intermetallic Mn2Fe5Al in No. 139 by HSE06 (remark: doubtful: the cell isn't fully relaxed) => enthalpy of formation 0.10 eV/atom
La2AsTe in No. 67 by PET-MAD-S 1.6 (machine-learned potential) => enthalpy of formation -1.89 eV/atom
Sr2Au6Ge in Fm-3m by MS1 => density of electronic states g(E) within roughly 0.2 eV on either side of the Fermi level 0.309 states/eV per atom
Zn2HgMgSe2S2 in No. 8 by PET-OMat-S+D3(BJ) (machine-learned potential) => enthalpy of formation -0.74 eV/atom
intermetallic PuCd3 in No. 221 by HSE03 (remark: not the ground state) => net spin moment 0.00 μB/atom
tantalum palladium sulfide (Ta2PdS6) in No. 12 by HSE06+D3(BJ) => atomic volume 18.2 A^3/atom [measured: volume 19.25 Å³/atom (diffraction)]
Sc2TiC2 in C2/m, on the lattice of Sc2MnC2 by LAK => calculated E_g 0.00 eV
barium strontium cadmium oxide (BaSr2Cd3O6) in No. 5 by MACE-MPA-0 (machine-learned potential) => isotropic shear modulus μ (Hill approximation) 18.85 GPa, polycrystalline Young's modulus (Hill) 51.49 GPa, isotropic Poisson ratio (VRH) 0.366, isotropic aggregate V_P 4.067 km s⁻¹, transverse sound velocity v_t of the polycrystalline aggregate 1.869 km s⁻¹, elastic-constant Debye temperature T_D 234.4 K
Pt2AuSn4 in R-3m by PET-OMat-S (machine-learned potential) => enthalpy of formation -0.43 eV/atom
GeBi2Te4 in No. 119 by r²SCAN => enthalpy of formation -0.06 eV/atom [measured: GeBi2Te4 (R-3m): formation enthalpy -114 kJ/mol]
Pt2CoPdNi4Si4 in Amm2, -0.5% biaxial strain in the (001) plane by PBEsol => density of electronic states g(E) within roughly 0.4 eV on either side of the Fermi level 0.346 states/eV per atom, energy relative to the unstrained structure 0.607 meV/atom, mean in-plane normal stress in the tension-positive convention -1.659 GPa
vanadium nickel selenide (VNi3Se4) in No. 111, -1% equibiaxial strain in (001) by PBEsol => calculated E_g 0.00 eV